{"formula": "AgAlS2", "sg": "Pmc21", "xc": "DFT-HSE06", "volume [Å³ per atom]": 21.4, "experiment": "AgAlS2 (P3m1): volume 18.14 Å³/atom (diffraction)"}
{"formula": "CuPN2", "sg": "P42/mmc, tetragonal", "xc": "DFT-PBE", "volume [Å³ per atom]": 10.8}
{"formula": "beryllium sulfate (BeSO4)", "sg": "Pc, monoclinic", "xc": "DFT-HSE06", "volume [Å³ per atom]": 11.9, "experiment": "BeSO4 (I-4): volume 11.59 Å³/atom (diffraction)"}
{"formula": "CuNi4O5", "sg": "I4/m, tetragonal", "xc": "r2SCAN+U", "volume [Å³ per atom]": 9.3}
{"formula": "Rb2FeCl4", "sg": "I4/mmm, tetragonal", "xc": "r2SCAN+U+rVV10", "volume [Å³ per atom]": 28.2}
{"formula": "KBaNb2O6", "sg": "Fm-3m", "xc": "DFT-r2SCAN", "volume [Å³ per atom]": 13.3}
{"formula": "ordered Ga0.5Al1.5O3", "sg": "P2, monoclinic", "xc": "DFT-PBE", "volume [Å³ per atom]": 9.1}
{"formula": "pyrite-type iron ditelluride", "xc": "DFT-PBE", "volume [Å³ per atom]": 20.6, "experiment": "FeTe2 (Pnnm): volume 21.44 Å³/atom (diffraction)"}
{"formula": "ReP2O7", "sg": "R-3", "xc": "r2SCANh", "volume [Å³ per atom]": 13.6}
{"formula": "GeAs2O4F2", "sg": "C2/c, monoclinic", "xc": "DFT-PBE", "volume [Å³ per atom]": 19.7}
{"formula": "Rb3La2Ta3O12", "sg": "R3m, rhombohedral", "xc": "DFT-r2SCAN", "volume [Å³ per atom]": 15.0}
{"formula": "YbLu2Te4", "sg": "Cm, monoclinic", "xc": "r2SCAN+rVV10", "volume [Å³ per atom]": 31.9}
{"formula": "LiMnN", "sg": "P4/nmm", "xc": "DFT-r2SCAN", "volume [Å³ per atom]": 10.2}
{"formula": "vacancy-ordered double perovskite cesium hexachloropalladate(IV)", "sg": "Fm-3m, cubic", "xc": "DFT-PBE", "volume [Å³ per atom]": 32.8}
{"formula": "K2TeI6", "sg": "P21/c", "xc": "r2SCAN+rVV10", "volume [Å³ per atom]": 41.1}
{"formula": "Na4CaMo2S6", "sg": "C2/m", "xc": "DFT-r2SCAN", "volume [Å³ per atom]": 22.4}
{"formula": "witherite (barium carbonate)", "sg": "Pnma, orthorhombic", "xc": "DFT-r2SCAN", "volume [Å³ per atom]": 15.3, "experiment": "volume 15.23 Å³/atom (298 K, diffraction)"}
{"formula": "A15 Mo3Ga", "sg": "Pm-3n", "xc": "DFT-r2SCAN", "volume [Å³ per atom]": 15.1, "experiment": "volume 15.06 Å³/atom (30 K, diffraction)"}
{"formula": "Ni3UO6", "sg": "I4/mmm, tetragonal", "xc": "r2SCAN+U", "volume [Å³ per atom]": 11.2}
{"formula": "barium oxide (BaO)", "sg": "Cmcm, orthorhombic", "xc": "DFT-r2SCAN", "volume [Å³ per atom]": 22.0}
{"formula": "Gd6PdAl3", "sg": "Immm, orthorhombic", "xc": "DFT-r2SCAN", "volume [Å³ per atom]": 26.6}
{"formula": "La2Cu2In", "sg": "P4/mbm, tetragonal", "xc": "DFT-r2SCAN", "volume [Å³ per atom]": 24.3, "experiment": "volume 24.39 Å³/atom (diffraction)"}
{"formula": "Eu2Pd5AuH", "sg": "Ima2", "xc": "DFT-r2SCAN", "volume [Å³ per atom]": 16.8}
{"formula": "Ti4Be4Al", "sg": "Immm, orthorhombic", "xc": "DFT-r2SCAN", "volume [Å³ per atom]": 13.1}
{"formula": "W2Os5B4", "sg": "R-3m", "xc": "DFT-PBE", "volume [Å³ per atom]": 11.9}
{"formula": "Fe3V3Mo2O18", "sg": "P21/m", "xc": "r2SCAN+U", "volume [Å³ per atom]": 18.9}
{"formula": "NaMnFeF7", "sg": "Imma, orthorhombic", "xc": "r2SCAN+U", "volume [Å³ per atom]": 14.4}
{"formula": "ZrCu4Ag", "sg": "F-43m, cubic", "xc": "DFT-r2SCAN", "volume [Å³ per atom]": 13.9}
{"formula": "V3SeCl7", "sg": "P3m1, trigonal", "xc": "r2SCAN+U+rVV10", "volume [Å³ per atom]": 22.7}
{"formula": "K2NiFeCl6", "sg": "P21/c", "xc": "r2SCAN+U+rVV10", "volume [Å³ per atom]": 22.6}
{"formula": "LiMgMn2S4", "sg": "Pc, monoclinic", "xc": "DFT-r2SCAN", "volume [Å³ per atom]": 21.4}
{"formula": "ordered Hf0.5Zr0.5V2", "sg": "F-43m, cubic", "xc": "DFT-PBEsol", "volume [Å³ per atom]": 15.8}